First-principles data

compound; space group; case; theory; result; observed
ScCrF6; Imma, No. 74; -; r²SCAN+U; heat of formation -3.64 eV per atom; -
LiMnAs; P4/nmm, No. 129; -; r2SCAN; volume per atom 16.0 Å³/atom; volume = 18.72 Å³/atom (diffraction)
hexagonal lanthana; -; -; r2SCAN; magnetic moment 0.00 μB per atom; -
Fe4OS3; P4mm; -; r²SCAN+rVV10; magnetic moment 0.00 μB per atom; -
LuFe4Si2; P42/mnm; -; PBEsol; "mass per unit volume 8.58 g cm⁻³; DOS(E_F) 0.68 per eV per atom"; -
CoBeP; F-43m, No. 216; -; r2SCAN; heat of formation -0.21 eV per atom; -
Gd3Mg4Ag2; P-6, No. 174; -; PBE; "shear modulus μ 13 GPa; Young's modulus 35 GPa"; -
PbVO3; I41md; -; r²SCAN+rVV10; volume per atom 12.9 Å³/atom; PbVO3 (P4mm): volume = 13.45 Å³/atom (90 K, diffraction)
rubidium auride (RbAu); Pm-3m, No. 221; -; HSE06; calculated VBM–CBM gap 0.31 eV; -
FeSeCl8; Cm, No. 8; -; r²SCAN+rVV10; calculated VBM–CBM gap 0.82 eV; -
Cu3BrCl2; I-4m2, No. 119; -; HSE06; calculated VBM–CBM gap 2.35 eV; -
Cs3CuBr2F3; P2/m; -; r2SCAN; heat of formation -2.17 eV per atom; -
Rb2NiAs2; Cmcm; -; r2SCAN; volume per atom 30.8 Å³/atom; -
AgH2F4; P21/c, No. 14; -; r2SCAN; "mass per unit volume 4.11 g cm⁻³; E_compound − E_competing phases 14 meV per atom; cohesive energy of the solid 3.08 eV per atom"; -
Y5Pd4; Cmcm; -; r2SCAN; magnetic moment 0.00 μB per atom; -
K4MgTe3O12; R-3m, No. 166; element: K, temperature: 1200, vacancies: 2; PET-MAD, by classical dynamics; "log10 K self-diffusivity (or upper limit) in MD simulations with a universal machine-learned force field at T = 1200 K and 2% K-site vacancy concentration -6.02 cm²/s; log10 partial ionic conductivity of potassium at 1200 K with 2% of K sites unoccupied (MD with a universal ML force field, value or upper bound) -1.47 S/cm; activation energy of potassium self-diffusion with 2% vacancies on the potassium sublattice from molecular dynamics with a universal machine-learning interatomic potential 0.75 eV"; -
KBe2AlF8; C2/m; -; G0W0 with the Bethe-Salpeter equation (from r²SCAN); "calculated optical band gap (G0W0-BSE) 10.63 eV; lowest zero-momentum exciton energy E_X (G0W0/BSE) 10.72 eV; calculated E_b of the optical-gap exciton 2.10 eV"; -
MnNbCl6; R-3, No. 148; -; r²SCAN+U+rVV10; volume per atom 23.0 Å³/atom; -
Ba2AlRuO6; Fm-3m, No. 225; -; r2SCAN; heat of formation -2.54 eV per atom; -
Yb6Ni3Al7O24; I-43d, No. 220; double counting: following, kelvin: 1200; PBEsol+DMFT at 1200 K with no 4f levels on trivalent Yb, paramagnetic; "E_g (DMFT, paramagnetic) 3.5 eV; maximum persistent local magnetic moment along one axis in the paramagnetic state (DMFT) 2.7 Bohr magnetons; largest instantaneous local magnetic moment along one axis from DMFT 2.73 Bohr magnetons"; -
manganese selenide (MnSe); P-43m, No. 215; -; r2SCAN; magnetic moment 1.25 μB per atom; -
RbSrBr3; R-3c, No. 167; -; r2SCAN; heat of formation -2.24 eV per atom; -
Ca4MgO5; R-3m, No. 166; -; HSE06; calculated E_g^dir 5.99 eV; -
AgCd2InSe4; I-4, No. 82; -; r²SCAN with spin-orbit coupling; "spin-orbit split-off energy Δ_SO (r2SCAN) 0.239 eV; VB-edge spin splitting Δ_v from r2SCAN 0.000 meV; r2SCAN Rashba coefficient α_R at the valence band maximum 0.04 eV Å; CB-edge spin splitting Δ_c from r2SCAN 0.000 meV; Rashba parameter at the conduction band minimum (r2SCAN) 0.03 eV Å"; -